Simulation summary

r²SCAN predicts that rhombohedral Mo3W4 (R-3m, no. 166) (biaxially strained by +2.4% in the (0001) plane, cell otherwise fixed) has a calculated E_gap of 0.00 eV.

HSE predicts that tetragonal lead titanate ([110], [001] shear strain component = +1.5%) has a calculated E_gap of 3.21 eV.

GW (G₀W₀@r2SCAN) predicts that monoclinic PNO2F6 (C2/m, no. 12) has a calculated E_gap of 9.73 eV.

PBE0 gives Hf3ZrS6Se2 (C2/m) a calculated E_gap of 2.03 eV.

Measurements on ZrO2 (phase not stated) find a band gap of 5.8 eV (gate oxide). TPSSh gives orthorhombic-I zirconia ([010], [001] shear strain component = +1.5%) a calculated E_gap of 4.79 eV.

When MgSiN2 (wurtzite-type superstructure, orthorhombic, Pna21) is measured, the band gap is 5.6 eV (powder, X-ray absorption and emission spectroscopy). GGA-PBEsol gives monoclinic MgSiN2 (magnesium silicon nitride) (Cm, no. 8) a calculated E_gap of 2.39 eV.

GGA-PBEsol gives orthorhombic In3Al3P2N3Sb (Pmm2, no. 25) (biaxially strained by +1% in the (100) plane, cell otherwise fixed) a calculated E_gap of 0.00 eV.

r²SCAN predicts that Hg2Cd2S2TeSe (P1) has a calculated E_gap of 0.00 eV.

GGA-PBEsol gives tetragonal AlLuZnSe4 (I-4, no. 82) (at p = 1 GPa) a calculated E_gap of 1.85 eV.

LDA predicts that rhombohedral Zr4C2NO (R-3m, no. 166) has a calculated E_gap of 0.00 eV.

In experiments on SiSe2 (phase not stated), the band gap is 2.4 eV. PBE0-1/3 gives monoclinic SiSe2 (silicon diselenide) (P21/c, no. 14) a calculated E_gap of 4.50 eV.

HSE12 gives rhombohedral ZrV2MgO6 (R3, no. 146) (spin-unpolarized) a calculated E_gap of 1.10 eV.

r²SCAN predicts that rhombohedral Sn4ZnPt2 (R-3m, no. 166) (with the lattice vectors of Pt2AuSn4) has a calculated E_gap of 0.00 eV.

Experiment gives Cu3Sn (Cmcm) a band gap of 0 eV (metallic, no gap). HISS gives Cu3Sn (I4/mmm) a calculated E_gap of 0.00 eV.

LDA predicts that trigonal Ga3Se2S (P3m1, no. 156) (biaxially strained by +1.5% in the (0001) plane) has a calculated E_gap of 0.49 eV.

HSE gives AgYF4 (P4/mmm) (on the lattice of AgSbF4) a calculated E_gap of 4.75 eV.